DFT results

At the LDA level, MnFe₅ (P-3m1) shows a net spin moment of 1.79 μB/atom.
At the PBE level, VNbO₄ (I-4m2) shows a net spin moment of 0.31 μB/atom.
At the PBE+U level, Ni₄Sn₂As₂O₁₃ (Imm2) shows a net spin moment of 0.00 μB/atom.
At the PBE level, PbTi₂ZrO₆ (P4/mmm) shows a net spin moment of 0.11 μB/atom.
At the LAK level, Sr2Ir2O5 (P4/mmm) shows a net spin moment of 0.23 μB/atom.
At the optB88-vdW level, IrCo (Pm) shows a net spin moment of 0.79 μB/atom.
According to LDA+SOC, Mn₃Sn (P6₃/mmc) (in the ferromagnetic phase) has a net spin moment of 1.10 μB/atom.
At the PBE level, Fe₄Co₂PtNi (Amm2) (uniaxially strained by -3.6% along [100]) shows a net spin moment of 1.88 μB/atom.
According to PBE, a free-standing 2D crystal of VS₂ (in the TaS₂ lattice) has a net spin moment of 0.33 μB/atom.
According to rSCAN, Co3Pt2Ni3 (P-4m2) (+1.6% biaxial strain in the (001) plane) has a net spin moment of 1.14 μB/atom.
At the PBE level, spinel MnIn₂O₄ (under biaxial strain of +1.5% in the (001) plane) shows a net spin moment of 0.00 μB/atom.
At the revTPSS level, Rb₄CuPBr₃ (P-6m2) (at 2 GPa) shows a net spin moment of 0.02 μB/atom.
At the PBE level, Hf₂TiNbO₈ (P2/m) (in the Hf₂TiVO₈ lattice) shows a net spin moment of 0.03 μB/atom.
According to PBE, Cu₃Co (Fm-3m) (remark: not the ground state) has a net spin moment of 0.36 μB/atom.
At the PBE+U level, Pb₅ZrMn₄O₁₅ (Pmm2) shows a net spin moment of 0.48 μB/atom.
According to PBEsol, Fe₂CoPd (R-3m) has a net spin moment of 1.82 μB/atom.
At the LDA level, perovskite-type GdRh₃B ([110]–[001] shear strain: +3%) shows a net spin moment of 1.38 μB/atom. As measured, unstrained GdRh3B (cubic perovskite, Pm-3m) has a saturation moment per atom of 1.384 μB (powder, in a saturating field, SQUID magnetometry).
At the PBEsol level, TiCrN₂ (P2/m) ([001]–[010] shear strain: +4.5%) shows a net spin moment of 0.54 μB/atom.
At the PBE+U level, EuRhGa (Pnma) shows a net spin moment of 2.37 μB/atom.
At the PBE+U level, KFeTi₂F₁₁ (C2/m) shows a net spin moment of 0.27 μB/atom.
At the HSE06 level, a free-standing 2D crystal of ScFeCl₆ shows a net spin moment of 0.62 μB/atom.
At the PBEsol level, Rb₂LiMnF₆ (Fm-3m) (in the K₂LiMnF₆ lattice) shows a net spin moment of 0.40 μB/atom.
At the PBEsol level, Cr3Fe3Ge2 (Amm2) (+4.5% shear strain between [100] and [010]) shows a net spin moment of 0.77 μB/atom.
According to PBEsol, MoFeCu₂ (Pmmm) (in the MoFePt₂ lattice) has a net spin moment of 0.00 μB/atom.